{"formula": "gadolinium sesquioxide", "sg": "P6_3mc", "xc": "r2SCAN", "G-modulus [GPa]": 34, "modulus of elasticity in tension [GPa]": 94, "expt.": "Gd2O3 (C2/m): Young's modulus = 150.3 GPa (polycrystal, room-temperature moduli extrapolated linearly to zero porosity); Gd2O3 (monoclinic, C2/m): shear modulus = 58 GPa (polycrystal, 293 K, zero porosity, read from graph)"}
{"formula": "Sr2La2SiTe2Se", "sg": "R-3m", "xc": "r2SCAN+rVV10", "G-modulus [GPa]": 31, "modulus of elasticity in tension [GPa]": 76}